Calculated properties

We ran DFT-PBEsol on SrZrSb (I4/mmm) (+3.6% biaxial strain in the (001) plane, other dimensions held) and found that its calculated energy gap is 0.00 eV.

We ran LAK on In3NAs2 (P3m1, #156) and found that its mean density of states in a window of roughly ±0.4 eV centred on EF is 0.095 states/eV per atom.

When WGe2 (I4/mmm, #139) is calculated with HSE12s, the volume per atom is 14.9 Å³ per atom.

We ran PET-OMAD-S (machine-learned potential) on Pb3BeS2Se2 (R3m, #160) and found that its volume per atom is 28.3 Å³ per atom.

When Al2CoFe (P4/mmm, #123) is calculated with WC, the mean density of states in a window of roughly ±0.2 eV centred on EF is 0.736 states/eV per atom, the Fermi-surface average of vF is 2.876 10⁵ m/s, the spin polarization near the Fermi level is -56.09 % and the maximum site-projected spin moment is 0.546 μ_B.

We ran MS2 on SrBiFeSnO6 (R3) (remark: not the ground state; doubtful: it includes the strain energy of another functional's geometry) and found that its ΔHf is -1.90 eV atom⁻¹.

We ran N12-SX on MgSnPb3Te5 (R3m, #160) (under uniaxial strain of -2% in the [11-20] direction) and found that its calculated energy gap is 0.76 eV.

When CsFeO6I (P312) (at 5 GPa) is calculated with mBJ, the net magnetic moment μ is 0.22 μB per atom.

We ran PET-OMat-S (machine-learned potential) on PbU (P4/mmm, #123) (remark: doubtful: it relaxed to a cell whose proportions differ from the given one's by over 8%) and found that its min. optical phonon freq. at Γ (imag. as negative) is 67.22 cm⁻¹.

When WCrPb2O6 (Fm-3m, #225) is calculated with DFT-PBEsol, the net magnetic moment μ is 0.20 μB per atom.

We ran DFT-r2SCAN on ordered K0.5Rb2.5AgBr2 (C2/m, #12) (under uniaxial strain of -2.25% in the [100] direction) and found that its strain-induced change in total energy is 0.729 meV atom⁻¹ and its uniaxial stress σ (positive in tension) is -0.237 GPa.

We ran DFT-r2SCAN on CdFe8 (I4/mmm, #139) and found that its net magnetic moment μ is 2.39 μB per atom.

We ran WC on ZnSrSi (P-6m2, #187) and found that its volume per atom is 23.2 Å³ per atom.

When SnIn3Pd12 (P4/mmm, #123) (using the Ag12In3Sn cell parameters) is calculated with r²SCAN+rVV10, the calculated energy gap is 0.00 eV.

When URbO3 (Pm-3m, #221) is calculated with DFT-PBEsol, the maximum site-projected spin moment is 0.851 μ_B. Experimentally, it has an ordered moment of 0.2 μB (for U, low-temperature neutron powder diffraction).

When Ru3Ti2Y (P4/mmm, #123) is calculated with MACE-MPA-0 (machine-learned potential) (remark: without LO-TO splitting), the maximum zone-center phonon frequency (no LO-TO splitting) is 291 cm⁻¹.